Formula	Space group	Case	Theory	Remark	Result	measured
Al$_2$Rh	P4/mmm	-	WC	-	near-Fermi-level density of states (DOS, window half-width ≈ 0.2 eV) 0.419 states/eV per atom; average band velocity magnitude at E$_F$ 7.275 10⁵ m/s	-
Cs$_2$Cu$_2$TiSe$_4$	P4$_2$/mcm	-2% biaxial strain parallel to (001)	PBEsol	-	V/N 25.8 Å³/atom	unstrained Cs2Cu2TiSe4 (P42/mcm): volume = 27.08 Å³/atom (153 K, diffraction)
SrAl$_2$ZrO$_6$	P4/mmm	-	PBE	-	unit-cell edge length a 3.712 Å; unit-cell edge length c 7.445 Å; calculated density 5.322 g/cm^3; average nearest-neighbor distance ⟨d$_{NN}$⟩ 1.995 Å	-
Hf2Sn2Se3S5	Cm	+3% shear strain between [010] and [100]	optB88-vdW	-	calculated VBM–CBM gap 0.00 eV	-
C15 ZrW$_2$	-	uniaxial [111] strain of -1.2%	PBEsol	-	V/N 18.0 Å³/atom	unstrained ZrW2 (Fd-3m): volume = 18.40 Å³/atom (diffraction)
TlBiSe$_2$ (thallium bismuth selenide)	R$\bar{3}$m	+2% biaxial strain parallel to (0001)	SevenNet-l3i5 (machine-learned potential)	-	energy difference ΔE with respect to the unstrained lattice 3.591 meV per atom; avg. in-plane stress (+ = tension) 0.931 GPa	-
KAlSiO$_4$	P31c	biaxially strained by -3% in the (0001) plane, cell otherwise fixed	AM05	-	reciprocal of the direction-averaged inverse hole effective mass 1.886 m_e; energy difference ΔE with respect to the unstrained lattice 11.06 meV per atom; avg. in-plane stress (+ = tension) -4.401 GPa	-
Cs2ZrBr3I3	R3m	+1% biaxial strain in the (0001) plane	r2SCAN	-	unit-cell edge length a 8.245 Å; unit-cell edge length c 19.56 Å; calculated density 4.229 g/cm^3; average nearest-neighbor distance ⟨d$_{NN}$⟩ 3.025 Å; min. I–1NN distance 2.895 Å; longest I bond length in the first coordination shell 2.895 Å	-
Sr$_2$HfPbO$_6$	P4/mmm	-	PBEsol	doubtful: it includes the strain energy of another functional's geometry	formation energy per atom -2.52 eV per atom	-
ScInAl$_2$N$_4$	Pm	-	PET-OMat-S (machine-learned potential)	-	compression modulus 151 GPa	-
Hf2Sn2S7Te	Cm	-	r2SCAN	-	min. Te–1NN distance 2.816 Å; longest Te bond length in the first coordination shell 2.952 Å	-
ordered Ge$_{0.75}$Si$_{0.25}$O$_2$	P2	+4.5% uniaxial deformation along [100], cell otherwise fixed	HSE06@PBE	-	calculated VBM–CBM gap 3.38 eV	-
ordered Hg$_{0.125}$Mg$_{0.875}$Te	Pm	-	SevenNet-0 (machine-learned potential)	-	lowest optical phonon frequency at Γ (imaginary shown as negative) 23.12 cm⁻¹	-
ordered Sn$_{0.5}$Si$_{0.5}$O$_2$	C2	uniaxial [001] strain of +2%	PBEsol	-	longest Sn bond length in the first coordination shell 1.945 Å; average strain perpendicular to the loading direction -0.283 %	-
WNbS$_3$Te	P$\bar{6}$m2	-	PBE+D3(BJ)	-	unit-cell edge length a 3.247 Å; unit-cell edge length c 25.37 Å; calculated density 7.176 g/cm^3; average nearest-neighbor distance ⟨d$_{NN}$⟩ 2.528 Å; min. Nb–1NN distance 2.453 Å; longest Nb bond length in the first coordination shell 2.802 Å	-
In$_3$GaTe$_2$Se$_2$	-	two-dimensional crystal	HSE06	-	calculated lowest direct bandgap 2.086 eV	-
CuAu-ordered Ga2PAs	P-4m2	+2% biaxial strain in the (100) plane	LDA	-	V/N 21.5 Å³/atom	-
Cs$_2$SnI$_6$ (cesium tin(IV) iodide)	Fm$\bar{3}$m	-	r2SCAN	-	V/N 46.1 Å³/atom	volume = 43.67 Å³/atom (293 K, diffraction)
AgCd2CCl	P4/mmm	+2.25% shear strain between [100] and [001]	PBEsol+D3(BJ)	-	calculated VBM–CBM gap 0.50 eV	-
pyrochlore lanthanum dititanate	-	-	PBEsol	-	unit-cell edge length a 10.37 Å; calculated density 5.792 g/cm^3; average nearest-neighbor distance ⟨d$_{NN}$⟩ 2.054 Å; min. Ti–1NN distance 1.982 Å; longest Ti bond length in the first coordination shell 1.982 Å	La2Ti2O7 (P21): density = 5.6 g/cm³
InGaAl₂Se₆	R3	-	optB88-vdW	-	V/N 23.1 Å³/atom	-
Al8Se7S	Pm	-	LDA	-	calculated VBM–CBM gap 1.04 eV	-
Tm5Ni2In4	Pbam	-	PBE	-	unit-cell edge length a 7.911 Å; lattice constant b 17.70 Å; unit-cell edge length c 3.569 Å	a = 7.834 Å (polycrystal, 295 K, powder XRD, on the paper's own axes)
PbSi$_7$C$_8$	R3m	-	PBEsol	-	V/N 11.2 Å³/atom	-